crystal, symmetry, system, method, remark, result, experiment
Ac₂ZnPb, Fm-3m, -, r²SCAN, -, elastic stiffness constant C44 23.64 GPa; Poisson's ratio νH in the Hill approximation 0.330; vL (polycrystal) 2.725 km/s; transverse elastic wave velocity in the polycrystal 1.371 km/s; θD^el 142.3 K, -
InAgO, F-43m, on the lattice of NaAgO, PBE, without LO-TO splitting, highest optical phonon frequency at Γ 194 1/cm, -
ScGa₂AlO₆, Cm, -, SevenNet-0 (machine-learned potential), -, modulus of rigidity (Hill average) 66.40 GPa; E_VRH 174.3 GPa, -
SrZrO3, Pnma, -1% uniaxial strain along [010], PBEsol, -, cell volume per atom 13.6 Å3/atom, unstrained SrZrO3 (Pnma): volume = 13.79 Å³/atom (diffraction)
In2Ga3N5, R3m, +1% biaxial strain in the (0001) plane, SevenNet-l3i5+D3(BJ) (machine-learned potential), -, cell volume per atom 13.4 Å3/atom, -
PtNi₃, R-3m, -, PBEsol, -, DOS within ~0.2 eV of EF 1.600 states/eV per atom; avg. Fermi velocity vF 2.666 10⁵ m/s; spin polarization near the Fermi level -76.53 %; maximum local spin moment 0.707 μB, -
SiGeP₂O, P2₁, +0.5% biaxial strain in the (010) plane, PBEsol, -, cell volume per atom 18.7 Å3/atom, -
CoNi₃Al₄, P4/mmm, -1.5% biaxial strain in the (001) plane, EAM (force field), -, E(ε) − E(0) -0.651 meV atom⁻¹; average in-plane stress (tensile positive) 1.768 GPa, -
HgBiO₂, C2/m, -, PBE+D3(BJ), -, cell volume per atom 19.4 Å3/atom, -
Ag₂CuSn, P3m1, -, PET-OMat-S (machine-learned potential), -, bulk elastic modulus 76 GPa, -
Li₄TaBiV₂O₁₂, R3, +2.4% biaxial strain in the (0001) plane, optB88-vdW, doubtful: it includes the strain energy of another functional's geometry, E(ε) − E(0) 1.072 meV atom⁻¹, -
SnZrGe₂O₈, Pmm2, -, PBEsol, -, hole effective mass (harmonic mean over directions) 1.623 mₑ, -
BiTaO₄, Cmmm, -, r²SCAN, -, "calculated direct gap Eg,dir 2.081 eV", "BiTaO4 (P-1): band gap = 3.06 eV (powder, UV-vis diffuse reflectance)"
InAlO₃, P6₃/mmc, -, GW (G0W0 from PBE), -, "calculated direct gap Eg,dir 4.132 eV", -
rutile GeO₂, -, -, PBEsol, -, modulus of rigidity (Hill average) 133.4 GPa; E_VRH 335.4 GPa; elastic stiffness constant C11 295.9 GPa; elastic stiffness constant C12 172.0 GPa; elastic stiffness constant C13 166.8 GPa, "shear modulus = 150 GPa (tetragonal, isotropic average), Young's modulus = 378 GPa (tetragonal, isotropic average), C11 = 337.2 GPa (rutile structure, 298 K), C12 = 188.2 GPa (rutile structure, 298 K), C13 = 187.4 GPa (single crystal, ultrasonics)"
InGa₃Al₂P₂As₄, P1, P1 order with 43% unlike pairs, GFN1-xTB (tight binding), -, cell volume per atom 23.0 Å3/atom, -
NaAu₃S₂, Fd-3m, -, LDA, -, calculated density 9.726 g/cc; mean nearest-neighbor separation 2.475 Å; a-axis length 12.28 Å; ⟨d⟩ from the Au site to its 2 NNs 2.378 Å, -
Ta₆MnCoC₈, C2/m, -1% biaxial strain in the (100) plane, PBEsol, -, longest Co–neighbour distance in the first coordination sphere 2.067 Å; lattice strain Δd/d0 of the (100) planes 0.946 %, -
Fe₃CoNi₈, Pmmm, -2.25% biaxial strain in the (100) plane, MACE-MPA-0 (machine-learned potential), -, cell volume per atom 10.9 Å3/atom, -
Y6InC2Pb, P4/mmm, -, PET-OMAD-S (machine-learned potential), -, elastic stiffness constant C44 61.26 GPa, -
Ge₃C, P-4m2, -1.2% biaxial strain in the (110) plane, PBEsol, -, cell volume per atom 16.6 Å3/atom, -
S, P3₁21, -, PBE+D3, without LO-TO splitting, highest optical phonon frequency at Γ 476 1/cm, "S (orthorhombic (rhombic), Fddd): highest zone-centre phonon = 473 cm⁻¹ (polycrystal, 300 K, Raman-active Ag internal mode, Raman scattering)"
SrYCo₄C₄, F222, -3% biaxial strain in the (001) plane, PET-OMat-S (machine-learned potential), -, E(ε) − E(0) 15.29 meV atom⁻¹; average in-plane stress (tensile positive) -7.035 GPa, -
HfMoO₅, Pm, -, PBEsol, doubtful, conduction-band effective mass 0.78 mₑ, -